{"compound": "Al5As3Se3", "space_group": "Pm", "system": "neutral As vacancy (site 2 of 2), 33-atom cell", "method": "HSE06", "calculated widest gap near the Fermi level [eV]": 0.705, "calculated gap between filled and empty levels [eV]": 0.705, "net spin moment of the cell [μB]": 1, "largest spin moment on one atom [μB]": 0.091}
{"compound": "zinc-blende InSb", "method": "HSE06", "calculated widest gap near the Fermi level [eV]": 0.426, "calculated gap between filled and empty levels [eV]": 0.426, "measured": "band gap = 0.17 eV (zincblende, 300 K)"}
{"compound": "WMo3Se5Te3", "space_group": "Pm", "method": "GW (G₀W₀@PBEsol)", "calculated widest gap near the Fermi level [eV]": 1.107, "calculated gap between filled and empty levels [eV]": 1.107}
{"compound": "indium aluminum phosphide (In5Al2P7)", "space_group": "P1", "system": "aluminum-site tin (site 1 of 2), on 1 of 4 sublattice sites", "method": "HSE06", "calculated widest gap near the Fermi level [eV]": 1.468, "calculated gap between filled and empty levels [eV]": 0.000}
{"compound": "In3AlP3Sb", "space_group": "Pm", "method": "HSE06", "calculated widest gap near the Fermi level [eV]": 0.579, "calculated gap between filled and empty levels [eV]": 0.579}
{"compound": "Ba2AgCuTe2F2", "space_group": "P-4m2", "system": "tellurium-site bismuth, on 1 of 8 sublattice sites", "method": "HSE06", "calculated widest gap near the Fermi level [eV]": 1.901, "calculated gap between filled and empty levels [eV]": 0.000}
{"compound": "rubidium gadolinium copper sulfide (RbGd2CuS4)", "space_group": "Cmcm", "system": "sulfur-site bismuth (next to 2 Cu), on 1 of 16 sublattice sites", "method": "HSE06", "calculated widest gap near the Fermi level [eV]": 0.347, "calculated gap between filled and empty levels [eV]": 0.000}
{"compound": "KTlCl2", "space_group": "P4/mmm", "method": "HSE06", "calculated widest gap near the Fermi level [eV]": 2.953, "calculated gap between filled and empty levels [eV]": 2.953}
{"compound": "MgZn5SSe5", "space_group": "Pm", "system": "selenium-site tellurium (site 5 of 5), on 1 of 10 sublattice sites", "method": "HISS", "calculated widest gap near the Fermi level [eV]": 2.785, "calculated gap between filled and empty levels [eV]": 2.785}
{"compound": "YInO3", "space_group": "P63cm", "method": "B1WC", "calculated widest gap near the Fermi level [eV]": 3.432, "calculated gap between filled and empty levels [eV]": 3.432, "measured": "band gap = 3.8 eV (powder, diffuse reflectance edge)"}
{"compound": "tantalum oxide (Ta2O5)", "space_group": "Pmmn", "system": "tantalum-site tin, 12.5% Sn doping", "method": "r²SCAN+D3(BJ)", "remark": "doubtful: the moment doesn't fit the electron count, so bands are partly filled on this k-mesh", "calculated widest gap near the Fermi level [eV]": 2.584, "calculated gap between filled and empty levels [eV]": 0.000, "measured": "undoped Ta2O5 (phase not stated): band gap = 3.9 eV"}
{"compound": "niobium vanadium oxide (NbVO5)", "space_group": "Pnma", "system": "oxygen-site sulfur (site 4 of 4), on 1 of 20 sublattice sites", "method": "evGW0@r²SCAN", "calculated widest gap near the Fermi level [eV]": 3.291, "calculated gap between filled and empty levels [eV]": 3.291}
{"compound": "BeZnSi2P4", "space_group": "I-4", "method": "PBEsol+D3(BJ)", "calculated widest gap near the Fermi level [eV]": 1.196, "calculated gap between filled and empty levels [eV]": 1.196}
{"compound": "Ga3Al5As8", "space_group": "Pmm2", "system": "Sn substituting for Ga (site 2 of 2), 1 in 6", "method": "LDA", "calculated widest gap near the Fermi level [eV]": 1.058, "calculated gap between filled and empty levels [eV]": 0.000}
{"compound": "CdZn4O5", "space_group": "I-4m2", "method": "r²SCAN+rVV10", "calculated widest gap near the Fermi level [eV]": 0.674, "calculated gap between filled and empty levels [eV]": 0.674}
{"compound": "NbS3-I", "space_group": "P-1", "system": "V substituting for Nb (site 1 of 2), 1 in 8", "method": "HSE06", "calculated widest gap near the Fermi level [eV]": 1.098, "calculated gap between filled and empty levels [eV]": 1.098, "measured": "undoped NbS3 (P-1): band gap = 1.0 eV (photoconduction edge)"}
{"compound": "Zn4S3Te", "space_group": "Amm2", "method": "PBE0-1/3", "calculated widest gap near the Fermi level [eV]": 2.860, "calculated gap between filled and empty levels [eV]": 2.860}
{"compound": "copper manganese gallium sulfide (CuMnGaS3)", "space_group": "P1", "method": "HSE06", "calculated widest gap near the Fermi level [eV]": 2.156, "calculated gap between filled and empty levels [eV]": 2.156, "largest spin moment on one atom [μB]": 4.285}
{"compound": "Cd3B2O6", "space_group": "P-1", "system": "neutral Cd vacancy (site 3 of 3), 44-atom cell", "method": "DD-r²SCANH", "calculated widest gap near the Fermi level [eV]": 2.166, "calculated gap between filled and empty levels [eV]": 1.176, "net spin moment of the cell [μB]": 2, "largest spin moment on one atom [μB]": 0.547}
{"compound": "α-GeSe", "system": "germanium-site tellurium, on 1 of 16 sublattice sites", "method": "LDA", "calculated widest gap near the Fermi level [eV]": 0.367, "calculated gap between filled and empty levels [eV]": 0.367, "measured": "undoped GeSe (orthorhombic, Pnma): band gap = 1.1 eV (indirect)"}
{"compound": "Cd2ZnS2Se", "space_group": "P3m1", "system": "neutral Se vacancy, 24-atom cell", "method": "HSE06@PBE", "calculated widest gap near the Fermi level [eV]": 1.901, "calculated gap between filled and empty levels [eV]": 1.901}
{"compound": "3R delafossite YCuO2", "system": "copper-site lithium, on 1 of 13 sublattice sites", "method": "HSE06", "calculated widest gap near the Fermi level [eV]": 4.188, "calculated gap between filled and empty levels [eV]": 4.188, "measured": "undoped YCuO2 (phase not stated): optical gap = 3.5 eV"}
{"compound": "ordered Cd0.25Zn0.75Te", "space_group": "P1", "system": "neutral vacancy on the zinc sublattice (site 1 of 3), 32 atoms per supercell", "method": "PBEsol", "calculated widest gap near the Fermi level [eV]": 1.106, "calculated gap between filled and empty levels [eV]": 0.000}
{"compound": "MnAlSi", "space_group": "Pnma", "method": "HSE06", "calculated widest gap near the Fermi level [eV]": 1.973, "calculated gap between filled and empty levels [eV]": 1.973}
{"compound": "indium gallium aluminum arsenide (In4GaAl2As7)", "space_group": "P1", "method": "PBEsol", "calculated widest gap near the Fermi level [eV]": 0.259, "calculated gap between filled and empty levels [eV]": 0.259}
{"compound": "ReCl3", "space_group": "R-3m", "method": "HSE06", "remark": "doubtful: a missing or small moment may come from starting with too little spin, or none", "calculated widest gap near the Fermi level [eV]": 1.518, "calculated gap between filled and empty levels [eV]": 1.518}
{"compound": "In2Al2PAs3", "space_group": "Amm2", "method": "r2SCAN", "calculated widest gap near the Fermi level [eV]": 1.372, "calculated gap between filled and empty levels [eV]": 1.372}
{"compound": "RaBiO2I", "space_group": "C2/c", "system": "N substituting for O, 1 in 12", "method": "HSE06", "calculated widest gap near the Fermi level [eV]": 1.939, "calculated gap between filled and empty levels [eV]": 1.939, "net spin moment of the cell [μB]": 1, "largest spin moment on one atom [μB]": 0.757}
{"compound": "ordered Mg0.75Hg0.25Te", "space_group": "P-43m", "method": "HSE06", "calculated widest gap near the Fermi level [eV]": 2.012, "calculated gap between filled and empty levels [eV]": 2.012}
{"compound": "RbH3O2", "space_group": "Cmc21", "system": "Na substituting for Rb, 1 in 6", "method": "evGW0@r²SCAN", "calculated widest gap near the Fermi level [eV]": 7.270, "calculated gap between filled and empty levels [eV]": 7.270}
{"compound": "Sr2Bi2O2S3", "space_group": "C2/m", "system": "oxygen-site selenium, on 1 of 6 sublattice sites", "method": "HSE06", "calculated widest gap near the Fermi level [eV]": 2.304, "calculated gap between filled and empty levels [eV]": 2.304}
{"compound": "Hf4ZrS2Se8", "space_group": "P3m1", "system": "Sc substituting for Hf (site 4 of 4), 1 in 12", "method": "mTASK", "calculated widest gap near the Fermi level [eV]": 0.626, "calculated gap between filled and empty levels [eV]": 0.000}